DFT results

CrLa₂O₆ (C2/c) / r2SCAN+U / density 5.51 g cm⁻³ / E_hull (compound itself excluded from the hull) -81 meV/atom
SnTiRa₂O₆ (Fm3̄m) / G0W0 with spin-orbit coupling / calculated band gap 4.54 eV
InBi₂K₃S₆ (C2/m) / r2SCAN+rVV10 / volume per atom 25.8 Å^3/atom
beryllium phosphide (P4̄2₁m) / r2SCAN+rVV10 / density 2.33 g cm⁻³ / E_hull (compound itself excluded from the hull) 6 meV/atom / E_coh per atom 4.08 eV atom⁻¹; vs lab value: Be3P2 (cubic, Ia-3): density = 2.24 g/cm³ (298 K)
Y₃LaO₆ (Ia3̄) / DFT-HSE06 / magnetization M 0.00 μB per atom
VY₃O₆ (R3̄) / r2SCAN+U / volume per atom 13.6 Å^3/atom
WV₂C₃ (P6₃/mmc) / DFT-r2SCAN / shear modulus μ 261 GPa / tensile modulus 625 GPa
InSb3S6 (Cmc21) / HSE06+D3 / magnetization M 0.00 μB per atom
SnAl₆Ga₃LiAs₁₀ (R3m), temperature: 300 / DFT-HSE06 / lattice thermal conductivity along the c axis at 300 K (BTE, HSE06) 2.62 W/mK
CrAlO₃(112̄3) surface (R3c) / r2SCAN+U (remark: may be polar) / E_surf 2.11 J/m^2
α-krypton difluoride / r2SCAN+rVV10 / E_f -0.15 eV atom⁻¹; vs lab value: KrF2 (solid): formation enthalpy = 18.8 kJ/mol (298 K)
Nb₆SnBaRb₆O₂₁ (R3) / DFT-PBEsol / volume per atom 13.4 Å^3/atom
BiGeSbO5 (Cc) / r2SCAN+rVV10 / density 6.97 g cm⁻³ / E_hull (compound itself excluded from the hull) 33 meV/atom / E_coh per atom 4.53 eV atom⁻¹
IrSn₂O₆ (P4₂/mnm) / DFT-r2SCAN (remark: the magnetic order is undecided) / magnetization M 0.00 μB per atom
BeYB (P6̄m2) / DFT-r2SCAN / bulk elastic modulus 113 GPa
Pt7I8Br6 (Cmce) / DFT-HSE06 / calculated band gap 0.49 eV
beryllium aluminate (Fd3̄m) / DD-r2SCANH / calculated band gap 10.77 eV; vs lab value: BeAl2O4 (chrysoberyl, Pnma): band gap = 9.0 eV (single crystal)
InSiAsO₆ (P312), temperature: 500 / DFT-r2SCAN / phonon thermal conductivity κ_ph in the direction where it is highest, from the Boltzmann equation with r2SCAN at 500 K 12.33 W/mK / Tr(κ_L)/3 of the isotopically pure material at 500 K (BTE, r2SCAN functional) 11.43 W/mK / proportion of heat-carrying phonon scattering due to four-phonon interactions in an r2SCAN BTE calculation at 500 K 5.3 % / Λ at κ_cum/κ_L = 0.5 (r2SCAN phonon BTE, 500 K) 34.0 nm / lattice thermal conductivity along the a axis at 500 K from the Boltzmann transport equation with r2SCAN 12.33 W/mK / lattice thermal conductivity along the b axis at 500 K (BTE, r2SCAN) 12.33 W/mK
MgLa₂(001) surface (I4/mmm) / DFT-r2SCAN / electron work function 2.63 eV
NbBiRb₂O₆(210) surface (Fm3̄m) / DFT-r2SCAN / E_surf 0.55 J/m^2
tungsten trioxide (P6) / DFT-r2SCAN / volume per atom 14.2 Å^3/atom; vs lab value: WO3 (P21/c): volume = 13.24 Å³/atom (diffraction)
Mg₇SiN₆ (Ibam) / DD-RSH-CAM / calculated band gap 3.37 eV
BiGe₂O₆ (P3̄1m) / r2SCAN+rVV10 / plasma frequency along the a axis 2.65 eV / ħω_p,b 2.65 eV / unscreened plasma frequency along c 3.43 eV / highest Drude plasma frequency along any direction 3.43 eV
ZnHf4S8 (F-43m) / r2SCAN+rVV10 / density 6.28 g cm⁻³ / E_hull (compound itself excluded from the hull) 9 meV/atom / E_coh per atom 5.74 eV atom⁻¹ / electronic density of states at the Fermi level N(E_F) 0.37 per eV per atom